First-principles data

## chalcopyrite CuInTe₂, In-site Ga (GaIn), 1 of 8 replaced
EV93 results
calculated widest band gap in the vicinity of the Fermi level: 0.488 eV
calculated energy separation between the highest filled and lowest empty states: 0.488 eV
experimental value: undoped CuInTe2 (I-42d): band gap = 0.95 eV

## (110)-oriented WAlO₄ surface in #12, 14.5 Å thick layer
MS0 results
ionization potential (IP): 5.47 eV

## Ca₃TaNb₃N₈ in #166
r2SCAN+SOC results
remark: doubtful: it includes the strain energy of another functional's geometry
E_form: -1.33 eV atom⁻¹

## Bi₂PoSe₂ in #160, freestanding sheet, 1 ML
HISS results
calculated minimum vertical band gap: 1.521 eV
orientationally averaged effective hole mass (harmonic average): 0.403 m₀

## Sr₂HfSnO₆ in #14, Hf-site Zr (ZrHf), 1 of 4 replaced
r2SCAN results
remark: doubtful
ΔE_sub: 0.25 eV

## CaLa₂Te₃ in #164
r2SCAN results
a-axis length: 4.561 Å
lattice constant c: 11.23 Å

## Zr₄GaGe₇ in #5
r2SCAN results
a-axis length: 5.369 Å
lattice constant b: 5.367 Å
lattice constant c: 15.34 Å

## (010)-oriented PtAu₅ surface in #65, 11.9 Å thick layer
r2SCAN results
average nearest-neighbor distance ⟨dNN⟩: 2.841 Å
vertical distance between the film's topmost and bottommost nuclei: 9.966 Å
closest atom–atom distance: 2.826 Å

## ordered Mo₀.₅W₀.₅Pt₂ in #59
mBEEF results
remark: doubtful: it includes the strain energy of another functional's geometry
E_form: -0.40 eV atom⁻¹

## Ba₂PbBr₃I₃ in #189
LDA results
remark: doubtful: it includes the strain energy of another functional's geometry
mixing enthalpy with respect to P6̄2m BaBrI and P6̄2m PbBrI: 9.709 meV atom⁻¹

## Sr₄As₃PF₄ in #8
MS1 results
calculated band gap: 0.00 eV

## Y₈Sb₃Te₄S in #166, Sb-site Ge (GeSb), 1 of 6 replaced
r2SCAN+rVV10 results
ΔE_sub: 0.04 eV

## Au₂Cu₁₃ in #2, Au-site Ag (AgAu), 1 of 4 replaced
LDA results
D(E) averaged from about 0.4 eV below to about 0.4 eV above EF: 0.285 states/eV per atom

## (100)-oriented Fe₂Co₅Si surface in #55, 7.2 Å thick layer
PBEsol results
surface energy: 2.86 J/m^2

## Ba₃In₂Ge₄ in #12, Ge-site As (AsGe) (next to 3 In), 1 of 12 replaced
HSE06 results
ΔE_sub: -0.69 eV

## BaCdOS, (112̄0) slab, ≈8-Å-thick layer, indices in the ordered crystal's lattice basis
HSE06 results
calculated minimum vertical band gap: 3.231 eV